Computed values

At the DFT (PBEsol) level, Cs1 Fr1 H2 Pt1 [I4mm] shows a ΔE relative to the P4/mmm configuration of -0.359 meV atom⁻¹.

At the r2SCAN meta-GGA level, CoZrF6 (cobalt hexafluorozirconate) [I4/m] shows a formation enthalpy of -3.35 eV/atom.

At the BEEF-vdW level, Al5 Re3 [Cmmm] (constrained to the Mn3Al5 lattice) shows a calculated bandgap energy of 0.00 eV.

At the SevenNet-0 (machine-learned potential) level, Au1 Ba4 Rh2 Zn1 [P-6m2] shows a V/N of 39.6 Å³/atom.

According to DFT (PBEsol), Ba1 Ge1 Na2 S1 Se3 [Cm] (+2% (001) biaxial strain) has a conduction-band effective mass of 0.47 m₀.

According to DFT-LDA, In6 P1 Sb5 [Pmmm] has a density of states within about 0.4 eV of the Fermi energy of 0.534 states/eV per atom.

According to DFT-LDA, RbAu2As [Cmcm] has a formation enthalpy of -0.23 eV/atom.

At the PBE0 level, ε-FeSi [P213] shows a calculated lowest direct bandgap of 1.972 eV. In the lab, FeSi (P213) shows a smallest direct gap of 0.08 eV (single crystal, 4.2 K, infrared reflectivity and THz spectroscopy).

According to DFT (PBEsol), Co1 Ge1 Mn2 [P4/mmm] (remark: without LO-TO splitting) has a highest-frequency Γ mode without LO–TO splitting of 316 1/cm.

According to DFT (PBEsol), Ti2 Zn1 Zr2 [Cmmm] (remark: without LO-TO splitting) has a highest-frequency Γ mode without LO–TO splitting of 238 1/cm.

According to DFT (PBEsol), S7 Y2 Zr2 [C2/m] has a formation enthalpy of -1.66 eV/atom.

At the HSE06 hybrid DFT level, GaIn4P2As3 [R3m] (remark: doubtful: it includes the strain energy of another functional's geometry) shows a formation enthalpy of -0.36 eV/atom.

At the CAM-B3LYP level, monoclinic Ba2BiTaO6 (-3% (010) biaxial strain) shows a calculated bandgap energy of 6.32 eV. In experiments on Ba2BiTaO6 (R-3), the band gap is 3.2 eV (film, 40 nm, optical absorption).

According to r2SCAN meta-GGA, Fe3Al [Fm-3m] (+1% biaxial strain in the (111) plane) (remark: doubtful) has an orbital moment m_orb of the most strongly magnetic element of 0.049 Bohr magnetons, a strain energy E_s of 1.476 meV atom⁻¹ and an average in-plane stress (tensile positive) of 2.354 GPa.

According to DFT (PBEsol), Cd5 Hg1 S5 Te1 [P3m1] (at 8 gigapascals) has a V/N of 23.5 Å³/atom.

At the OFR2 level, Ta3Ni [Pm-3n] (on the lattice of Ta3Ru) shows a largest atomic spin magnetic moment of 0.000 Bohr magnetons.

At the HSE06@PBE level, As1 Ga2 In2 P3 [Pm] (+1.5% (001) biaxial strain) shows a calculated lowest direct bandgap of 0.838 eV.

According to r2SCAN meta-GGA, Cs2 I5 Sc1 [P4/mmm] (-1.5% strain applied along the [001] axis) has a V/N of 50.5 Å³/atom.

According to rev-vdW-DF2, MoReS3Se [P3m1] has a formation enthalpy of -0.62 eV/atom.

At the r2SCAN meta-GGA level, Ge4 Ni1 [P3_121] (+1% (0001) biaxial strain) shows a lattice strain perpendicular to the (0001) planes of -0.659 %.

According to SevenNet-l3i5 (machine-learned potential), As4 Ba1 Ga2 Mg1 Sr1 [Cm] has a formation enthalpy of -0.75 eV/atom.

According to r2SCAN meta-GGA, InAl4AsPSb3 [P1] (P1 order with 80% unlike pairs) has a V/N of 27.0 Å³/atom.

According to r2SCAN meta-GGA, Ca1 O1 Ru2 S5 [Cm] (+2% strain applied along the [100] axis) has a unit-cell edge length a of 6.437 angstrom, a unit-cell edge length b of 10.50 angstrom, a unit-cell edge length c of 4.474 angstrom, a ρ_calc of 4.602 g/cm³, a mean NN distance of 2.147 angstrom and a shortest Ca–neighbor distance in the first coordination shell of 2.234 angstrom.

At the HSE06+D3 level, carbon dioxide phase III (at 4 gigapascals) shows a maximum first-shell C–neighbour separation r_max of 1.160 angstrom and a dilatation ΔV/V of -21.96 %.

According to DFT-LDA, F1 N2 Rb2 [C2/m] has a V/N of 19.3 Å³/atom.

At the DFT (PBEsol) level, a sheet of Sn2SSe (+1.5% biaxial strain in its plane) shows a conduction-band effective mass of 0.15 m₀.

At the r2SCAN+D3(BJ) level, C2 I4 O2 Pt2 [C2/c] (+1.6% (010) biaxial strain) shows a V/N of 29.3 Å³/atom.

According to vdW-DF, HgMgS2 [R3m] has a V/N of 26.1 Å³/atom.

At the r2SCAN meta-GGA level, BaSrSn4 [P2/m] shows a Sn-site bond length averaged over the 3 nearest neighbours of 2.935 angstrom.

According to DFT (PBEsol), As1 B4 N1 P2 [P3m1] has a c44 of 99.74 GPa, a Poisson's ratio (Voigt–Reuss–Hill average) of 0.327, a hardness (Vickers, empirical estimate) of 10.43 GPa, a speed of sound (longitudinal, polycrystalline) of 8.449 km s⁻¹, a v_t (polycrystal) of 4.282 km s⁻¹ and an elastic Debye temperature θ_D of 648.5 K.

According to mBJ, Mg2 S3 Se1 Zn2 [R3m] has a conduction-band effective mass of 0.29 m₀.

According to PET-MAD-S 1.6 (machine-learned potential), Ge1 Si2 [P3m1] has a formation enthalpy of 0.00 eV/atom.